Sr5NbV3O15 [P3m1] | HSE06 | V/N 12 Å³ per atom
ZnCd3As4O14 [P1] | r2SCAN | V/N 13 Å³ per atom
MgCd3Hf4Bi4 [Amm2] | PBEsol | V/N 24 Å³ per atom
NiY₂Ge₆ [Amm2] | PBEsol | V/N 19 Å³ per atom
MgLu3Rh3Zn2 [Amm2] | PBEsol | V/N 18 Å³ per atom
Ni₃Ru₄Mo [Pmm2] | PET-OMat-S (machine-learned potential) | V/N 13 Å³ per atom
TaNb3Mo4 [P2/m] | r2SCAN | V/N 17 Å³ per atom
AlNi₄Ta₂Ge₅ [I4/mmm] | PBEsol | V/N 14 Å³ per atom
Pt₂IrCo₃Ti₂ [C2/m] | MACE-MPA-0 (machine-learned potential) | V/N 14 Å³ per atom
RuLaBa₂S₂O₄ [I4/mmm] | PBEsol (remark: not the ground state) | V/N 19 Å³ per atom
In₃Hg₂Ag₃Te₆Se₂ [P1] | r2SCAN | V/N 33 Å³ per atom
KAgC2 [P4/mmm] | r²SCAN+rVV10 | V/N 23 Å³ per atom
ordered Sr₂Si₀.₅Ge₀.₅O₄ [Cmmm] | rigid-ion Morse (force field) | V/N 13 Å³ per atom
ordered ZrSn₀.₁₂₅Si₀.₃₇₅Ge₀.₅ [Cm] | r2SCAN | V/N 19 Å³ per atom
WNb [Cmmm] | rMS-RPBEl | V/N 17 Å³ per atom
HgGeS [Pmn2₁] | BEEF-vdW (remark: doubtful: it relaxed to a cell whose proportions differ from the given one's by over 8%) | V/N 30 Å³ per atom
IrCo2Al [P4/mmm] | MACE-MPA-0 (machine-learned potential) (remark: doubtful: it relaxed to a cell whose proportions differ from the given one's by over 8%) | V/N 12 Å³ per atom
Ni₃Mg [P6₃/mmc] | CHGNet 0.3.0 (machine-learned potential) | V/N 12 Å³ per atom
Au₃Yb [Pmmn] | r2SCAN | V/N 19 Å³ per atom [experiment: volume = 18.70 Å³/atom (diffraction)]
Bi3SbV4O16 [P2] | r2SCAN | V/N 13 Å³ per atom
Ru₂Al₂Cu [P4/m] | PET-OMat-S (machine-learned potential) | V/N 13 Å³ per atom
SnPtNi [P2₁/m] | r2SCAN | V/N 16 Å³ per atom
InPt [Pm3̄m] | rVV10 | V/N 19 Å³ per atom
Al₂FeSc [P4/mmm] | r²SCAN+rVV10 | V/N 16 Å³ per atom